Computed values

Crystal & Space group & Case & observed & Theory & Remark & Result \\
\hline
Ti-Ni-Ag-Al compound TiNiAgAl & F$\bar{4}$3m & under an applied pressure of 8 GPa & - & HSE06 & - & lowest zone-centre optic mode frequency (negative when imaginary) 121.9 1/cm \\
rhombohedral LaAlO3 & R-3c & - & static permittivity = 24.32 (rhombohedral perovskite, 0.03 K, coplanar waveguide resonator frequencies) & PBEsol & - & static dielectric constant κ 27.1 \\
TaLa$_2$KS$_4$O$_2$ & P$\bar{1}$ & - & - & r2SCAN+D3(BJ)-ATM & doubtful: it includes the strain energy of another functional's geometry & enthalpy of formation -2.45 eV atom⁻¹ \\
ZnTe & P3m1 & - & ZnTe (sphalerite, F-43m): band gap = 2.25 eV (at Γ) & PBEsol+D3 & - & calculated min. direct gap 1.149 eV \\